Calculated properties

With DFT-PBEsol, we obtain for orthorhombic Al3P2As (Imm2, #44) (remark: doubtful: it includes the strain energy of another functional's geometry) a configurational energy (Pmn21 ordering taken as zero) of -0.884 meV/atom.
With DFT-PBE, we obtain for tetragonal LiReSbBi (I4/mmm, #139) (remark: doubtful: it includes the strain energy of another functional's geometry) a ΔE_f of 0.3 eV atom⁻¹.
With DFT (LDA), we obtain for rhombohedral TaSTe (R3m, #160) a ΔE_f of -0.8 eV atom⁻¹.
Calculations on trigonal GaIn3Se2S2 (P3m1, #156) with PBE+D3(BJ) yield a unit-cell edge length a of 3.888 Å, a c lattice constant of 16.21 Å, a density of 4.979 g cm⁻³, a mean nearest-neighbour distance of 2.553 Å, a shortest Ga–neighbor distance in the first coordination shell of 2.511 Å and a longest Ga–neighbour distance in the first coordination sphere of 2.628 Å.
With DFT-PBEsol, we obtain for rhombohedral Ni3TeO6 (R3, #146) (remark: not the ground state) a density of 6.498 g cm⁻³, a mean nearest-neighbour distance of 1.981 Å, a unit-cell edge length a of 5.088 Å and a c lattice constant of 13.67 Å. In the lab, it shows a = 5.109, c = 13.767 Å (292 K, diffraction).
With DFT-PBE, we obtain for beta-NaS (P63/mmc) (+0.5% uniaxial strain along [0001]) a mean ε_trans of -0.065 %.
Calculations on monoclinic NaP2BiSe6 (P21, #4) with DFT (r2SCAN) (remark: doubtful: it includes the strain energy of another functional's geometry) yield a ΔE_f of -0.4 eV atom⁻¹.
With DFT (r2SCAN), we obtain for orthorhombic Ta2O5 (Cmmm, #65) (ε_biax = +0.75% in the (001) plane) a strain energy of 2.873 meV/atom and a mean in-plane stress σ_∥ (positive = tensile) of 4.371 GPa.